r2SCAN meta-GGA predicts that HfPtGe in Pnma has an E_f of -1.0 eV per atom.
r2SCAN meta-GGA gives Au2O(SeO3)2 in Pba2 an E_f of -0.4 eV per atom.
r2SCAN meta-GGA predicts that CaMgSi (calcium magnesium silicide) in No. 216 has an E_f of -0.4 eV per atom.
r2SCAN meta-GGA predicts that Zn2GaSbO6 in No. 146 has an E_f of -1.7 eV per atom.
r2SCAN meta-GGA gives the sodium palladium arsenide Na6Pd2As in No. 189 an E_f of -0.1 eV per atom.
r2SCAN+rVV10 gives CuHg3Te2I3 in No. 1 an E_f of -0.2 eV per atom.
r2SCAN+rVV10 predicts that BaLa7Bi8 in Pmmm has an E_f of -1.2 eV per atom.
r2SCAN meta-GGA predicts that CsCl-type HfPd has an E_f of -0.6 eV per atom. Measurements on HfPd (Cmcm) find a formation enthalpy of -0.6986 eV/atom (high-temperature mixing calorimetry at 1400 K).
r2SCAN meta-GGA gives SbIO6 in No. 148 an E_f of -0.7 eV per atom.
HSE06 hybrid DFT predicts that the gallium aluminum antimonide GaAlSb2 in No. 115 has an E_f of -0.3 eV per atom.
r2SCAN meta-GGA gives the uranium hafnium carbide UHf3C4 in No. 139 an E_f of -0.9 eV per atom.
r2SCAN+rVV10 predicts that tetragonal barium titanate has an E_f of -3.5 eV per atom. In experiments on BaTiO3 (P4mm), the formation enthalpy is -1660 kJ/mol (298 K, Barin's thermochemical tables).
r2SCAN meta-GGA gives the Re-Al compound Re2Al in No. 139 an E_f of -0.3 eV per atom.
r2SCAN meta-GGA predicts that the cesium yttrium zinc selenide CsYZnSe3 in No. 63 has an E_f of -1.7 eV per atom.
r2SCAN+rVV10 gives the potassium sodium barium antimonide K2Na2BaSb2 in No. 166 an E_f of -0.8 eV per atom.
r2SCAN meta-GGA gives the palladium copper hydride Pd2CuH3 in No. 160 an E_f of 0.0 eV per atom.
r2SCAN meta-GGA gives the Ca-Pd-In compound CaPdIn in No. 62 an E_f of -0.8 eV per atom.
r2SCAN meta-GGA predicts that KNaSb2S4 in No. 1 has an E_f of -0.8 eV per atom.
optB86b-vdW gives Zr2HCl2 in No. 12 an E_f of -1.3 eV per atom.
r2SCAN+rVV10 predicts that the cadmium indium gallium sulfide CdInGaS4 in No. 160 has an E_f of -0.7 eV per atom.
r2SCAN+rVV10 predicts that LiMgSb in P63mc has an E_f of -0.6 eV per atom.
r2SCAN meta-GGA predicts that the lithium beryllium antimonide LiBeSb in No. 186 has an E_f of -0.3 eV per atom.
r2SCAN meta-GGA gives SbAsO4 in No. 62 an E_f of -1.4 eV per atom.
r2SCAN+rVV10 predicts that the Zn-Ga compound ZnGa in No. 166 has an E_f of 0.1 eV per atom.